{"formula": "Nb2As3P", "case": "(010) thin film, thickness ≈ 8 Å, indices referred to the ordered cell", "xc": "HSE06", "calculated bandgap [eV]": 0.00}
{"formula": "HfZr2TiN2", "sg": "Amm2", "case": "(010) surface, 7.7 Å film", "xc": "PBE", "average nearest-neighbor distance [Å]": 2.168, "extent of the slab's atomic coordinates along the surface normal [Å]": 6.625, "shortest nearest-neighbor distance [Å]": 2.118}
{"formula": "Cd2SnO4", "sg": "Pbam", "case": "(010) surface, 14.9 Å film", "xc": "LDA", "remark": "doubtful: it includes the strain energy of another functional's geometry", "surface energy γ [J m⁻²]": 1.13}
{"formula": "TiNb", "sg": "Pm-3m", "xc": "PBEsol", "density of states within about 0.4 eV of the Fermi energy [states/eV per atom]": 1.816}
{"formula": "YB6", "sg": "Pm-3m", "case": "(111) surface, 9.5 Å film", "xc": "PET-OMat-S (machine-learned potential)", "surface energy γ [J m⁻²]": 1.43}
{"formula": "NbWS4", "sg": "Cm", "case": "free-standing 2D crystal, N = 2 layers", "xc": "PBE+D3(BJ)", "cleavage energy E_cl [J m⁻²]": 0.62}
{"formula": "GeSiO4", "sg": "P2/c", "case": "(001) facet, 7.0 Å thick layer", "xc": "r2SCAN", "remark": "doubtful: it includes the strain energy of another functional's geometry", "surface energy γ [J m⁻²]": 1.68}
{"formula": "layered Li2MnO3", "sg": "C2/m", "xc": "r²SCANh", "calculated largest energy gap near the Fermi level [eV]": 3.839, "calculated energy gap between occupied and unoccupied states [eV]": 3.839, "largest on-site spin moment [μB]": 2.552, "expt.": "optical gap = 2.03 eV (roughly, at an unstated temperature, from the optical absorption edge), ordered moment = 2.29 μB (monoclinic layered honeycomb, single crystal, for Mn, 10 K, single-crystal neutron diffraction)"}
{"formula": "Ba5SrO6", "sg": "C2/m", "case": "neutral Ba monovacancy (site 1 of 3), supercell size: 24 atoms", "xc": "PBEsol", "average outward displacement of the defect's nearest neighbors [Å]": 0.253, "largest displacement of a host atom [Å]": 0.290}
{"formula": "FePd", "sg": "R-3m", "case": "(11-20) surface, 6.7 Å film", "xc": "PBE", "net magnetic moment μ [Bohr magnetons per atom]": 1.65}
{"formula": "K2SeS2", "sg": "Cc", "case": "substitutional P on the Se site, on 1 of 6 sublattice sites", "xc": "LDA", "net μ_spin per cell [μB]": 1, "largest on-site spin moment [μB]": 0.445}
{"formula": "Ge", "sg": "P-3m1", "case": "Si on a lattice site, doped at 1 in 36, biaxially strained by -2% in the (0001) plane", "xc": "rev-vdW-DF2", "remark": "doubtful: it includes the strain energy of another functional's geometry", "substitutional energy [eV]": 0.06}
{"formula": "Td-WSe2", "xc": "rev-vdW-DF2", "remark": "doubtful: it includes the strain energy of another functional's geometry", "ΔE_f [eV atom⁻¹]": -0.44, "expt.": "WSe2 (P63/mmc): formation enthalpy = -190 kJ/mol, or -0.64 eV per atom (at 298 K)"}
{"formula": "4H-Ag", "case": "(0001) facet, 7.3 Å thick layer", "xc": "PBE", "workfunction [eV]": 4.46, "expt.": "Ag (Fm-3m): work function = 4.26 eV (flagged relatively uncertain, photoemission)"}
{"formula": "Sb4SSe2Te3", "sg": "Cm", "case": "free-standing 2D crystal, 1 monolayer", "xc": "PBE+D3", "remark": "doubtful", "ionisation energy [eV]": 5.03}
{"formula": "YSc2AlN4", "sg": "Cm", "xc": "r2SCAN", "calculated bandgap [eV]": 0.81}
{"formula": "Cd2SSe", "sg": "P4/mmm", "case": "(110) facet, 13.8 Å thick layer", "xc": "LDA", "surface energy γ [J m⁻²]": 0.43}
{"formula": "InGaSeTe", "sg": "Cm", "case": "free-standing 2D crystal, N = 2 layers", "xc": "r²SCAN+D3(BJ)", "remark": "doubtful", "ionisation energy [eV]": 5.41}
{"formula": "HfZrGeSi3N8", "sg": "Pm", "xc": "PBEsol", "crystallographic density D_x [g/cm³]": 5.146, "average nearest-neighbor distance [Å]": 1.808, "cell parameter a [Å]": 7.772, "length of lattice vector b [Å]": 3.100, "unit-cell edge length c [Å]": 7.897, "β (conventional cell) [degrees]": 114.0}
{"formula": "Ge7C", "sg": "P-43m", "xc": "PBE", "cell parameter a [Å]": 5.484}
{"formula": "alpha-LiGaO2", "xc": "PBEsol", "highest phonon frequency at q = 0 for the cell used in the calculation [cm⁻¹]": 565.1}
{"formula": "G-phase Ti6Ni16Ge7", "case": "neutral Ni interstitial, supercell size: 29 atoms", "xc": "PBEsol", "density of states within about 0.4 eV of the Fermi energy [states/eV per atom]": 0.669}
{"formula": "HfTaN2", "sg": "Amm2", "case": "neutral N monovacancy (site 2 of 2), supercell size: 36 atoms", "xc": "r2SCAN", "density of states within about 0.4 eV of the Fermi energy [states/eV per atom]": 0.320}
{"formula": "MnNi3Al2", "sg": "P4/mmm", "case": "substitutional Pd on the Ni site (next to 8 Al), on 1 of 12 sublattice sites", "xc": "r2SCAN", "substitutional energy [eV]": -0.23}